Simulation summary

With PET-MAD-S 1.6 (machine-learned potential), we obtain for monoclinic Hf1 Mo1 O5 in Pm, monoclinic a cell volume per atom of 13.5 Å^3/atom.
With DFT (PBE), we obtain for tetragonal perovskite barium titanate (+1.5% biaxial strain in (100), no Poisson relaxation) a computed direct gap E$_g$,dir of 2.291 eV. As measured, unstrained BaTiO3 (tetragonal, P4mm) has a smallest direct gap of 3.05 eV (single crystal, 298 K, from k^2 extrapolation, optical absorption edge).
Calculations on gamma-silicon nitride in Fd$\bar{3}$m, cubic with DFT-LDA (remark: doubtful: it includes the strain energy of another functional's geometry) yield a relative energy vs. the P31c polymorph of 68.59 meV/atom.
Calculations on tetragonal Al3 As2 Sb1 in I$\bar{4}$m2, tetragonal (biaxial ε$_∥$ = +2%, (001) plane) with DFT (PBE) yield a cell volume per atom of 26.1 Å^3/atom.
With DFT (PBEsol), we obtain for anatase titanium dioxide (biaxial ε$_∥$ = +1%, (001) plane) an ε$_{zz}$ (z normal to the (001) plane) of -1.468 %.
With DFT (PBEsol), we obtain for rhombohedral C1 N1 Nb1 Ti1 in R3m, rhombohedral a cell volume per atom of 10.2 Å^3/atom.
With DFT (PBE), we obtain for hexagonal YH$_3$O$_3$ a m$_e$* of 0.55 m₀.
With DFT (PBE), we obtain for cubic ordered Sn$_{0.5}$Si$_{0.5}$O$_2$ in F$\bar{4}$3m, cubic (remark: doubtful) a reciprocal of the direction-averaged inverse hole effective mass of 2.510 m₀.
Calculations on monoclinic ordered ZnSe$_{0.75}$Te$_{0.25}$ in Cm, monoclinic with PET-MAD-S 1.6 (machine-learned potential) yield a cell volume per atom of 24.2 Å^3/atom.
With PET-OMat-S (machine-learned potential), we obtain for orthorhombic Si4 Ti1 V1 in F222, orthorhombic a bulk modulus B$_0$ of 157 GPa.
With PW91, we obtain for BaNi2As2O8 in R-3 (on the lattice of BaNi2P2O8) a net magnetization of 0.00 μB per atom.
With DFT (PBE), we obtain for monoclinic Mo3 N4 Ta1 in P2/m, monoclinic ([001] axis strained by +2.25%, remaining dimensions unchanged) a near-Fermi-level density of states (DOS, window half-width ≈ 0.2 eV) of 0.516 states/eV per atom, an energy difference ΔE with respect to the unstrained lattice of 12.01 meV/atom and an axial stress under uniaxial loading (tensile positive) of 16.17 GPa.
Calculations on rhombohedral As2 In7 Sb5 in R3m, rhombohedral with PET-OMAD-S (machine-learned potential) yield a Hill shear modulus of 20.92 GPa, a Young's modulus (Voigt–Reuss–Hill average) of 54.08 GPa, an elastic stiffness coefficient c$_{11}$ of 74.69 GPa, an elastic stiffness coefficient c$_{12}$ of 26.60 GPa, an elastic stiffness coefficient c$_{13}$ of 26.85 GPa and an elastic stiffness coefficient c$_{33}$ of 81.31 GPa.
Calculations on HgZn2SeTe2 in P3m1 (+1.5% biaxial strain in the (10-10) plane) with PET-OMAD-S (machine-learned potential) yield a cell volume per atom of 28.7 Å^3/atom.
With DFT (PBE), we obtain for Li6ZnO4 in P42/nmc (+1% biaxial strain in the (001) plane) a lowest zone-centre optic mode frequency (negative when imaginary) of 132.7 cm^-1.
Calculations on tetragonal hafnium oxide with MACE-MPA-0+D3(BJ) (machine-learned potential) yield a bulk modulus B$_0$ of 186 GPa. When HfO2 (PbCl2 type, Pnma) is measured, the bulk modulus is 340 GPa.
Calculations on tetragonal Al2 In1 N3 in I$\bar{4}$m2, tetragonal (lattice parameters set to GaAl$_2$N$_3$ values) with revPBE yield a computed VBM–CBM gap of 2.05 eV.
Calculations on rhombohedral Fe3 Y1 in R$\bar{3}$m, rhombohedral (biaxial ε$_∥$ = -2%, (0001) plane) with DFT (PBEsol) yield a cell volume per atom of 13.9 Å^3/atom.
With RPBE, we obtain for PtPd4CoSi3 in Pm a cell volume per atom of 14.4 Å^3/atom.
Calculations on monoclinic Ag1 Fe1 Li1 Te2 in C2/m, monoclinic (at 6 GPa) with DFT (PBEsol) (remark: not the ground state) yield a net magnetization of 0.58 μB per atom.
With DFT (PBE), we obtain for orthorhombic Hf2 Mo1 O8 Zr1 in Pmm2, orthorhombic a volumetric mass density of 8.483 g/cm^3, an average nearest-neighbor distance ⟨d$_{NN}$⟩ of 2.099 Å, an a of 3.581 Å, a length of lattice vector b of 3.582 Å, a unit-cell edge length c of 10.26 Å and a ⟨d$_{NN}$⟩ (Mo site, 4-fold coordination) of 2.091 Å.
With DFT (PBE), we obtain for monoclinic Co2 Fe2 Ni1 Pd3 in P2/m, monoclinic (+1.6% biaxial strain in (001), no Poisson relaxation) an average nearest-neighbor distance ⟨d$_{NN}$⟩ of 2.596 Å, a shortest center-to-vertex distance in the Co coordination polyhedron of 2.559 Å and a maximum distance from Co to its first-shell neighbors of 2.729 Å.
Calculations on orthorhombic Ba2 In1 Se5 Y1 in Cmc2$_1$, orthorhombic (biaxial ε$_∥$ = +4.5%, (001) plane) with PET-OMat-S (machine-learned potential) yield a cell volume per atom of 32.6 Å^3/atom. In the lab, unstrained Ba2 In1 Se5 Y1 (Cmc21) shows a volume of 29.37 Å³/atom (153 K, diffraction).
Calculations on cubic cesium calcium hydride in Pm$\bar{3}$m, cubic (biaxial ε$_∥$ = -1%, (111) plane) with r²SCAN+D4 yield a static dielectric constant κ of 8.2.